PBE+D3(BJ) run on CuInI4 [R-3m], +1.5% biaxial strain in the (0001) plane finished: ε⊥ (normal to the (0001) plane) = -1.415 %
LDA run on Sc2In3GaN6 [Cm], (001) biaxial strain, ε = -2.4% finished: CBM effective mass = 0.26 m0
PBE run on cubic LaAlO3 [Pm-3m] finished: calculated energy band gap = 3.49 eV; vs experiment: LaAlO3 (perovskite): band gap = 5.6 eV (d-state bandgap)
PET-OMat-S (machine-learned potential) run on Zr4MgAlC2 [P-6m2] finished: C44 = 36.82 GPa
PBEsol run on rock-salt niobium carbide [Fm-3m] finished: bulk elastic modulus = 321 GPa; vs experiment: bulk modulus = 300 GPa (room-temperature experiment of Brown et al. 1966)
PBE run on thortveitite-type magnesium pyroarsenate, -2% [100] uniaxial strain finished: calculated direct gap Eg,dir = 3.067 eV
GFN1-xTB (tight binding) run on Ti3SiO8 [C2/m] finished: average volume per atom = 8.9 Å3/atom
PBE run on PbZrO2Se [P4/mmm] finished: average volume per atom = 19.3 Å3/atom
r2SCAN+D4 run on bismuth disulfide [C2/m] finished: average volume per atom = 24.1 Å3/atom
PBEsol run on InLiO [P4/mmm], (110) biaxial strain, ε = +3% finished: average volume per atom = 13.6 Å3/atom
r2SCAN+SOC run on ThOs2B2 [Fddd], +0.5% biaxial strain in the (010) plane finished: near-Fermi-level density of states (DOS, window half-width ≈ 0.2 eV) = 0.291 states/eV per atom
PBE run on NbMo [Cmmm], (100) biaxial strain, ε = +3% (remark: without LO-TO splitting) finished: highest-frequency Γ mode without LO–TO splitting = 215 cm^-1